Cu3Au-type Mn3Pt: theory against experiment

Resistivity at 300 K. Calculations give 16.03 μΩ cm with phonons alone in PBEsol, with the spins held in order, at 300 K. In the lab it is 65 μΩ cm (cubic L1_2, single crystal, 300 K, electrical transport).

Band gap. Calculations give 0.00 eV with WC, 0.00 eV with LDA, 0.00 eV with LAK, 0.00 eV with mBEEF and 0.00 eV with PBE. Experiment gives 0 eV (cubic L1_2, metallic, no gap).

Volume. Calculations give 16.21 Å³/atom with HSE06, 11.59 Å³/atom with PBEsol, 15.22 Å³/atom with r2SCAN, 15.25 Å³/atom with mBEEF and 12.89 Å³/atom with PBE. Measurements give 14.08 Å³/atom (diffraction).

Lattice constant a. Calculations give 3.934 Å with r2SCAN. In the lab it is 3.834 Å (γ', ordered Cu3Au type), 3.87 Å (cubic, paramagnetic state) and 3.833 Å (diffraction).